First-principles data

Compound & Symmetry & Case & Method & Remark & Result & experimental value \\
\hline
delafossite CuInO2 & - & - & PET-OMat-S (machine-learned potential) & - & lowest ω_opt(Γ) (< 0 if imaginary) 126.3 cm⁻¹ & - \\
GeMo3C3Sn & P3m1 & at 5 GPa & PBE & - & volume per atom 15 Å³/atom & - \\
ZrO2 & Pbcn, No. 60 & using the TiO2 cell parameters & PBE & - & CBM effective mass 1.57 m_0 & - \\
L12 Cu3Au & Pm-3m & - & PBE & - & volume per atom 14 Å³/atom & volume = 13.08 Å³/atom (diffraction) \\
Si2GeO6 & C2, No. 5 & - & PBE & - & CBM effective mass 0.53 m_0 & - \\
rock salt ErP & - & - & PBEsol & - & net magnetic moment μ 1.4 μ_B/atom & - \\
Pb2ZrSnO6 & P4/mmm, No. 123 & - & r²SCAN+rVV10 & - & CBM effective mass 0.29 m_0 & - \\
Cd6S5Se & C2/m, No. 12 & - & PBE & - & density ρ 5.985 g cm⁻³; avg. NN distance rNN 2.724 Å; a-axis lattice constant 12.36 Å; b lattice parameter 5.534 Å; c-axis lattice parameter 7.815 Å; conventional unit cell angle β 108.4 deg & - \\
BaAgV2F11 & I4/m, No. 87 & - & PBE+U & - & volume per atom 13 Å³/atom & - \\
simple cubic Se & - & at 4 gigapascals & CHGNet 0.3.0 (machine-learned potential) & - & volume per atom 21 Å³/atom & Se (P21/c) at ambient pressure: volume = 29.25 Å³/atom (150 K, diffraction) \\
PbCdSe2 & R-3m & - & PBEsol & - & volume per atom 25 Å³/atom & - \\
Pd4GeSi & Pmmn, No. 59 & - & PBE & - & a-axis lattice constant 4.375 Å; b lattice parameter 5.670 Å; c-axis lattice parameter 7.210 Å; density ρ 9.776 g cm⁻³; avg. NN distance rNN 2.500 Å & - \\
Si4GeC3 & P-43m & - & PET-MAD-S 1.6 (machine-learned potential) & - & enthalpy of formation 0.2 eV per atom & - \\
SrCd2PAs & P4mm, No. 99 & - & PBEsol & doubtful & reciprocal of the direction-averaged inverse hole effective mass 0.383 m_0 & - \\
Pt2ZnCoO4 & P2/m, No. 10 & - & r²SCAN+SOC & - & mean density of states in a window of roughly ±0.2 eV centred on EF 0.501 states/eV per atom & - \\
PbTiO3 & R3m, No. 160 & - & PET-OMAD-S (machine-learned potential) & doubtful: the cell is unstable against strain in DFT & elastic constant C11 239.2 GPa; elastic constant C12 90.93 GPa; elastic constant C13 55.20 GPa; elastic constant C33 190.3 GPa; elastic constant C44 -35.13 GPa & - \\